Calculated properties

Formula & Symmetry & Case & Method & Remark & Result & lab value \\
\hline
CoNa5O2S & P4/mmm, No. 123 & under biaxial strain of -1.5% in the (001) plane, other dimensions fixed & MACE-MPA-0 (machine-learned potential) & - & lowest optical phonon at the zone centre (negative if imaginary) 80.05 cm⁻¹ & - \\
Pd & Fm-3m, No. 225 & - & LDA (VWN) & - & density of states within about 0.2 eV of the Fermi level 2.122 states/eV per atom; mean Fermi velocity 2.986 10⁵ m/s & - \\
Ca2N & R-3m, No. 166 & - & GGA-PBEsol & - & density 2.247 g/cm³; mean distance to the nearest neighbour 2.401 Å; lattice constant a 3.557 Å; lattice constant c 19.05 Å; mean distance from the Ca site to its 3 nearest neighbours 2.401 Å & a = 3.627, c = 18.972 Å (298 K, diffraction) \\
C8Si4Ta3Zr & I-4m2, No. 119 & - & PET-OMAD-S (machine-learned potential) & - & lowest optical phonon at the zone centre (negative if imaginary) 89.77 cm⁻¹ & - \\
Al2PtRh & P4/mmm, No. 123 & - & GGA-PBEsol & - & lowest optical phonon at the zone centre (negative if imaginary) 104.5 cm⁻¹ & - \\
MgO & Fm-3m & - & PBE0@PBE & - & calculated smallest direct gap 6.915 eV & band gap 7.8 eV (direct) \\
Ba3HfSn2O9 & P4/mmm & - & GGA-PBEsol & - & calculated smallest direct gap 1.855 eV & - \\
Co3Cu5Ru2 & P-6m2, No. 187 & +2% isotropic strain within the (10-10) plane & GGA-PBE & - & lattice constant c 21.12 Å; density 9.289 g/cm³; mean distance to the nearest neighbour 2.571 Å; shortest distance from Cu to its first shell of neighbours 2.587 Å; longest distance from Cu to its first shell of neighbours 2.657 Å; strain normal to the (10-10) plane -1.573 % & - \\
AgSbSeTe & P3m1, No. 156 & +2% isotropic strain within the (0001) plane & HSE06@PBE & doubtful: the step to a band edge, which was taken from another method's bands, may not hold here & calculated band gap 0.49 eV & - \\
Cr3F12LiRb2 & R-3m, No. 166 & - & PBE+U & - & volume 15.6 Å³/atom & - \\
Cs2HgO2 & I4/mmm & -1% biaxial strain in the (001) plane & GGA-PBEsol & - & volume 28.0 Å³/atom & unstrained Cs2HgO2 (I4/mmm): volume 27.46 Å³/atom (diffraction) \\
Lu2FeCoC2 & Pmmm & +2.4% biaxial strain in the (100) plane & GGA-PBEsol & - & spin polarisation near the Fermi level -30.58 %; largest spin moment on one atom 1.271 μB; mean in-plane stress, positive in tension 7.990 GPa & - \\
ZrSe2 & - & sheet & LDA & - & ionization potential 5.66 eV & - \\
CdZn2Te3 & P3m1 & - & HSE06@PBE & - & calculated smallest direct gap 1.468 eV & - \\
GeO8SiSn2 & Cmm2, No. 35 & - & AM05 & - & hole mass (harmonic mean over directions) 1.565 m_e & - \\
ScGaAlN3 & Imm2 & - & LDA & - & volume 9.5 Å³/atom & - \\
2H-SZn & - & under biaxial strain of +2.4% in the (0001) plane, other dimensions fixed & HSE06@PBE & - & calculated smallest direct gap 2.981 eV & unstrained SZn (2H, P63mc): band gap 3.91 eV (2 K, gap at Gamma) \\
NbO6Pb2Zr & P4/mmm, No. 123 & Pmmm prior to relaxation & GGA-PBEsol & - & formation energy -2.30 eV/atom & - \\
AlAs3Sr3 & Cmce, No. 64 & uniaxial strain ε = -1.5% along [100] & r²SCAN & - & hole mass (harmonic mean over directions) 0.531 m_e; energy relative to the unstrained cell 1.599 meV/atom; uniaxial stress, positive in tension -1.154 GPa & - \\
Bi2InSb3Te9 & - & two-dimensional crystal & revPBE & doubtful & electron affinity 4.34 eV & - \\
cubic perovskite KSnI3 & Pm-3m & - & r²SCAN & - & density 3.778 g/cm³; mean distance to the nearest neighbour 3.349 Å; lattice constant a 6.186 Å; mean distance from the Sn site to its 6 nearest neighbours 3.093 Å & - \\
Si4TiV & P21/m, No. 11 & - & r²SCAN & - & formation energy -0.39 eV/atom & - \\
Pb6S3SeTe2 & C2/m, No. 12 & +1% isotropic strain within the (100) plane & PET-OMAD-S (machine-learned potential) & - & energy relative to the unstrained cell 1.500 meV/atom; mean in-plane stress, positive in tension 0.825 GPa & - \\
MgO8W2Zn & P2, No. 3 & under biaxial strain of +2% in the (001) plane, other dimensions fixed & GGA-PBE & - & mean distance to the nearest neighbour 1.898 Å; shortest distance from Mg to its first shell of neighbours 2.102 Å; longest distance from Mg to its first shell of neighbours 2.260 Å & - \\
Co2InLiO4 & C2/m, No. 12 & - & RPBE & - & density of states within about 0.2 eV of the Fermi level 0.327 states/eV per atom; spin polarisation near the Fermi level -98.83 %; largest spin moment on one atom 2.545 μB & - \\
Ba2O9SrTi3 & P4/mmm, No. 123 & uniaxial strain ε = -0.5% along [001] & GGA-PBE & - & energy relative to the unstrained cell 0.254 meV/atom; uniaxial stress, positive in tension -1.222 GPa & - \\
Ag3AsS3 & R3c & -3% uniaxial strain along [0001] & HSE06@PBE & - & calculated band gap 1.72 eV & unstrained Ag3AsS3 (R3c): optical gap 2.01 eV (with the transitions taken as indirect, at an unstated temperature, from a Tauc plot) \\
HfTi3Si4 & Pm & Pm order with 30% unlike pairs & GGA-PBEsol & - & density of states within about 0.4 eV of the Fermi level 0.377 states/eV per atom & - \\
Co & Fm-3m, No. 225 & - & GGA-PBE & - & density of states within about 0.2 eV of the Fermi level 1.192 states/eV per atom; mean Fermi velocity 3.683 10⁵ m/s; spin polarisation near the Fermi level -74.41 %; shear modulus (Hill average) 98.82 GPa; Young's modulus (Hill average) 255.2 GPa; elastic constant C11 282.7 GPa & Young's modulus 199.7 GPa (β (fcc), 298 K), C11 225 GPa (298 K); Co (P63/mmc): shear modulus 79 GPa \\
F2O2ScV & C2/c, No. 15 & - & PBE+U & - & lattice constant a 11.58 Å; lattice constant b 4.955 Å; lattice constant c 5.753 Å; β of the conventional cell 95.90 ° & - \\
MoN2W & Pmm2, No. 25 & - & SevenNet-l3i5 (machine-learned potential) & - & lowest optical phonon at the zone centre (negative if imaginary) 39.50 cm⁻¹ & - \\
HfN & Fm-3m, No. 225 & constrained to the NbN lattice & LDA & - & density of states within about 0.2 eV of the Fermi level 0.272 states/eV per atom; mean Fermi velocity 11.92 10⁵ m/s & - \\